Calculated properties

r2SCAN+rVV10 predicts that BiPtAlSe4 (space group No. 129) has a density of 7.05 g/cm³, an energy above competing phases of 333 meV/atom, a cohesive energy of 3.63 eV/atom and a states at Fermi level of 0.19 per eV per atom.
r²SCAN gives WRe3C2 (space group No. 194) a density of 18.10 g/cm³, a cohesive energy of 7.70 eV/atom and a states at Fermi level of 0.307 per eV per atom.
r2SCAN+rVV10 predicts that Sc3MgPtP5 (space group No. 156) has a formation energy of -1.25 eV per atom.
Measurements on NaFeS2 (I222) find a volume of 22.84 Å³/atom (diffraction). r²SCAN gives NaFeS2 (space group No. 122) a volume of 22.9 Å³ per atom.
r²SCAN predicts that the (102) surface of ZrFeCo4Al2 (space group I41/amd) has a surface energy of 2.23 J/m².
r²SCAN gives Sc5Co8Sn3 (space group Pm-3m) a bulk modulus of 116 GPa.
In experiments on AlPO4 (berlinite, P3121), the formation enthalpy is -1733.4 kJ/mol (298.15 K). r²SCAN predicts that AlPO4 (space group No. 136) has a formation energy of -2.84 eV per atom.
r²SCAN predicts that ordered Ge0.25Si0.75O2 (space group No. 9) has a magnetic moment of 0.00 μB per atom.
r²SCAN predicts that ZrWO2N2 (space group No. 4) has a shear modulus of 96 GPa and a Young's modulus of 250 GPa.
r²SCAN gives Mg3InN3 (space group P2/m) a bulk modulus of 120 GPa.
r2SCAN+rVV10 predicts that CdZnSn2Sb4 (space group No. 7) has a calculated band gap of 0.00 eV.
r2SCAN+rVV10 predicts that NaMgScTe3 (space group No. 160) has a formation energy of -1.25 eV per atom.
r²SCAN predicts that CsCr3Se4 (space group No. 191) has a volume of 30.3 Å³ per atom.
r²SCAN predicts that KSb3S6 (space group No. 15) has a calculated band gap of 0.24 eV.
As measured, AgF (Fm-3m) has a volume of 14.89 Å³/atom (diffraction). r²SCAN predicts that AgF (space group P63/mmc) has a volume of 14.2 Å³ per atom.
r2SCAN+rVV10 predicts that MgNi2Bi (space group P-3) has a formation energy of -0.06 eV per atom.
r²SCAN gives BaSr2Mn4Hg2As4 (space group No. 65) a density of 6.42 g/cm³, a cohesive energy of 3.21 eV/atom and a states at Fermi level of 0.26 per eV per atom.
r2SCAN+rVV10 predicts that Ni2HfZrS6 (space group No. 156) has a formation energy of -1.21 eV per atom.
r²SCAN gives ScB (space group No. 187) (remark: the magnetic order is undecided) a magnetic moment of 0.12 μB per atom.
DD-RSH-CAM with spin-orbit coupling gives KMgSb (space group No. 129) a calculated band gap of 1.99 eV.
HSE06 gives Al2Zr3P8O24F10 (space group P-1) a calculated least direct gap of 6.31 eV.
r2SCAN+rVV10 predicts that MoGe2P6 (space group No. 2) has a volume of 17.4 Å³ per atom.
r²SCAN predicts that Zn3MnVN4 (space group C2) (remark: the magnetic order is undecided) has a magnetic moment of 0.00 μB per atom.
r2SCAN+U gives PrCoO3 (space group Pnma) (remark: 4f moments left out) a magnetisation of 0.41 T and a lead of parallel spins over the best other order of 36 meV per magnetic atom.
r2SCAN+rVV10 gives ordered Ge0.5Si0.5Se2 (space group No. 17) a calculated band gap of 2.05 eV.
G₀W₀@HSE06 with spin-orbit coupling predicts that SrIn2Ge2As2 (space group R-3m) (start: HSE06) has a margin of the class by G0W0 of 0.30 eV, an inversion energy by G0W0 (negative if inverted) of -0.30 eV and a lasting inversion energy by G0W0 of -0.30 eV.
As measured, MnBi (P63/mmc) has a density of 9040 kg/m³ (NiAs type). r²SCAN gives low-temperature phase MnBi (space group No. 194) a density of 9.01 g/cm³, an energy above competing phases of -45 meV/atom, a cohesive energy of 2.80 eV/atom and a states at Fermi level of 0.37 per eV per atom.
Measurements on S (orthorhombic (rhombic), Fddd) find a highest zone-centre phonon of 477 cm⁻¹ (100 K, Raman-active Ag internal mode, Raman scattering). r2SCAN+rVV10, harmonic predicts that S (space group I222) has a lowest optical phonon at Γ (negative if imaginary) by r2SCAN of 50 cm⁻¹, a highest phonon at Γ without the LO shift by r2SCAN of 478 cm⁻¹, a lowest phonon among the waves that double the cell (negative if imaginary) by r2SCAN of -31 cm⁻¹, a most imaginary phonon (negative, or 0 if there is none) by r2SCAN of -31 cm⁻¹ and a top of the phonon spectrum by r2SCAN of 486 cm⁻¹.
r2SCAN+rVV10 gives Co3RhBi4 (space group No. 164) a volume of 20.1 Å³ per atom.
r²SCAN predicts that NbO(PO4) (space group P4/n) has a density of 4.01 g/cm³, an energy above competing phases of -36 meV/atom and a cohesive energy of 6.10 eV/atom.
r2SCAN+rVV10 gives Co2NbTe6 (space group P-3m1) a volume of 24.1 Å³ per atom.
PBEsol gives Zr2Nb4Mn7 (space group No. 166) a volume of 14.1 Å³ per atom.